{"compound": "Ta2AsP", "space_group": "P-6m2", "method": "r2SCAN meta-GGA", "remark": "without LO-TO splitting", "maximum zone-center phonon frequency (no LO-TO splitting) [1/cm]": 370}
{"compound": "InGaO3 II", "system": "+1.6% uniaxial strain along [0001]", "method": "PET-OMat-S (machine-learned potential)", "remark": "without LO-TO splitting", "maximum zone-center phonon frequency (no LO-TO splitting) [1/cm]": 606}
{"compound": "HgMgSeTe", "space_group": "Pmm2", "method": "DFT (PBEsol)", "remark": "without LO-TO splitting", "maximum zone-center phonon frequency (no LO-TO splitting) [1/cm]": 272}
{"compound": "ordered In0.5Al0.5P", "space_group": "P3m1", "method": "DFT (PBEsol)", "remark": "without LO-TO splitting", "maximum zone-center phonon frequency (no LO-TO splitting) [1/cm]": 411}
{"compound": "SrSi2 (strontium disilicide)", "space_group": "P6/mmm", "method": "MACE-MPA-0 (machine-learned potential)", "remark": "without LO-TO splitting", "maximum zone-center phonon frequency (no LO-TO splitting) [1/cm]": 289}
{"compound": "Pt2Ga3", "space_group": "P-3m1", "method": "PET-OMAD-S (machine-learned potential)", "remark": "without LO-TO splitting", "maximum zone-center phonon frequency (no LO-TO splitting) [1/cm]": 215}
{"compound": "NaTlO2", "space_group": "R-3m", "method": "DFT (PBEsol)", "remark": "without LO-TO splitting", "maximum zone-center phonon frequency (no LO-TO splitting) [1/cm]": 421}
{"compound": "Ba2N", "space_group": "R-3m", "system": "+1% biaxial strain in the (0001) plane", "method": "DFT (PBEsol)", "remark": "without LO-TO splitting", "maximum zone-center phonon frequency (no LO-TO splitting) [1/cm]": 314}
{"compound": "rutile hafnium oxide", "method": "DFT (PBEsol)", "remark": "without LO-TO splitting", "maximum zone-center phonon frequency (no LO-TO splitting) [1/cm]": 791, "measured": "HfO2 (P21/c): highest zone-centre phonon = 773 cm⁻¹ (Raman scattering)"}
{"compound": "In2BP3", "space_group": "I-4m2", "method": "DFT (PBEsol)", "remark": "without LO-TO splitting", "maximum zone-center phonon frequency (no LO-TO splitting) [1/cm]": 603}
{"compound": "AlB2P2As", "space_group": "I-4m2", "system": "+1.5% uniaxial strain along [001]", "method": "DFT (PBEsol)", "remark": "without LO-TO splitting", "maximum zone-center phonon frequency (no LO-TO splitting) [1/cm]": 690}
{"compound": "ordered Sn0.5Ge0.25Si0.25", "space_group": "P-4m2", "method": "DFT (PBEsol)", "remark": "without LO-TO splitting", "maximum zone-center phonon frequency (no LO-TO splitting) [1/cm]": 328}
{"compound": "C", "space_group": "Fd-3m", "system": "at 9 GPa", "method": "PET-OMAD-S (machine-learned potential)", "remark": "without LO-TO splitting", "maximum zone-center phonon frequency (no LO-TO splitting) [1/cm]": 1301, "measured": "C (diamond, Fd-3m) at ambient pressure: highest zone-centre phonon = 1332 cm⁻¹ (single crystal, Raman)"}
{"compound": "HgGaO2", "space_group": "P63/mmc", "method": "DFT (PBEsol)", "remark": "without LO-TO splitting", "maximum zone-center phonon frequency (no LO-TO splitting) [1/cm]": 574}
{"compound": "α-copper gallium oxide", "system": "at 10 GPa", "method": "DFT (PBEsol)", "remark": "without LO-TO splitting", "maximum zone-center phonon frequency (no LO-TO splitting) [1/cm]": 753, "measured": "CuGaO2 (rhombohedral delafossite, R-3m) at ambient pressure: highest zone-centre phonon = 729 cm⁻¹ (Raman spectroscopy)"}
{"compound": "AlBNSb", "space_group": "R3m", "method": "DFT (PBEsol)", "remark": "without LO-TO splitting", "maximum zone-center phonon frequency (no LO-TO splitting) [1/cm]": 813}
{"compound": "hexagonal lanthanum chloride", "method": "DFT (PBEsol)", "remark": "without LO-TO splitting", "maximum zone-center phonon frequency (no LO-TO splitting) [1/cm]": 252, "measured": "highest zone-centre phonon = 217 cm⁻¹ (Raman scattering)"}
{"compound": "Ruddlesden-Popper Sr2TiO4", "space_group": "I4/mmm", "system": "-1.5% uniaxial strain along [001]", "method": "DFT (PBEsol)", "remark": "without LO-TO splitting", "maximum zone-center phonon frequency (no LO-TO splitting) [1/cm]": 583, "measured": "unstrained Sr2TiO4 (I4/mmm): highest zone-centre phonon = 578 cm⁻¹ (powder, Raman)"}
{"compound": "zinc-blende InP", "space_group": "F-43m", "method": "PET-OMat-S+D3(BJ) (machine-learned potential)", "remark": "without LO-TO splitting", "maximum zone-center phonon frequency (no LO-TO splitting) [1/cm]": 296, "measured": "highest zone-centre phonon = 304 cm⁻¹ (at room temperature, by Raman scattering, on a single crystal)"}
{"compound": "rutile SnO2", "space_group": "P42/mnm", "method": "MACE-MPA-0+D3(BJ) (machine-learned potential)", "remark": "without LO-TO splitting", "maximum zone-center phonon frequency (no LO-TO splitting) [1/cm]": 726, "measured": "highest zone-centre phonon = 779.5 cm⁻¹ (rutile, powder, 80 K, Raman spectroscopy)"}
{"compound": "zinc-blende SiGe", "space_group": "F-43m", "system": "-0.8% biaxial strain in the (001) plane", "method": "DFT (PBE)", "remark": "without LO-TO splitting", "maximum zone-center phonon frequency (no LO-TO splitting) [1/cm]": 404, "measured": "Si0.5Ge0.5 (diamond-type random alloy, Fd-3m): highest zone-centre phonon = 490 cm⁻¹ (film, 300 K, Raman scattering)"}
{"compound": "pyrite iron disulfide", "space_group": "Pa-3", "method": "DFT (PBEsol)", "remark": "without LO-TO splitting", "maximum zone-center phonon frequency (no LO-TO splitting) [1/cm]": 442, "measured": "highest zone-centre phonon = 430 cm⁻¹ (pyrite, cubic, single crystal, 300 K, micro-Raman)"}
{"compound": "WCo2Ag", "space_group": "P4/mmm", "method": "MACE-MPA-0 (machine-learned potential)", "remark": "without LO-TO splitting", "maximum zone-center phonon frequency (no LO-TO splitting) [1/cm]": 235}
{"compound": "Sr2NI (strontium nitride iodide)", "space_group": "R-3m", "method": "PET-OMAD-S (machine-learned potential)", "remark": "without LO-TO splitting", "maximum zone-center phonon frequency (no LO-TO splitting) [1/cm]": 317}
{"compound": "TaMoN", "space_group": "P4/nmm", "method": "DFT (PBEsol)", "remark": "without LO-TO splitting", "maximum zone-center phonon frequency (no LO-TO splitting) [1/cm]": 598}
{"compound": "ordered Cd0.5Hg0.5Se", "space_group": "P-4m2", "method": "DFT (PBEsol)", "remark": "without LO-TO splitting", "maximum zone-center phonon frequency (no LO-TO splitting) [1/cm]": 181}
{"compound": "B1 scandium antimonide", "system": "+0.5% biaxial strain in the (110) plane", "method": "DFT (PBEsol)", "remark": "without LO-TO splitting", "maximum zone-center phonon frequency (no LO-TO splitting) [1/cm]": 222}
{"compound": "ZrSiC2", "space_group": "P63mc", "method": "PET-OMAD-S (machine-learned potential)", "remark": "without LO-TO splitting", "maximum zone-center phonon frequency (no LO-TO splitting) [1/cm]": 781}
{"compound": "HfSnS4", "space_group": "I-4", "method": "PET-OMAD-S (machine-learned potential)", "remark": "without LO-TO splitting", "maximum zone-center phonon frequency (no LO-TO splitting) [1/cm]": 375}
{"compound": "YScInN3", "space_group": "P3m1", "method": "PET-OMAD-S (machine-learned potential)", "remark": "without LO-TO splitting", "maximum zone-center phonon frequency (no LO-TO splitting) [1/cm]": 600}
{"compound": "CaCo2Ge2", "space_group": "I4/mmm", "method": "DFT (PBEsol)", "remark": "without LO-TO splitting", "maximum zone-center phonon frequency (no LO-TO splitting) [1/cm]": 308}
{"compound": "chalcopyrite copper aluminum disulfide", "method": "DFT (PBEsol)", "remark": "without LO-TO splitting", "maximum zone-center phonon frequency (no LO-TO splitting) [1/cm]": 436, "measured": "highest zone-centre phonon = 446 cm⁻¹ (single crystal, 300 K, Raman scattering)"}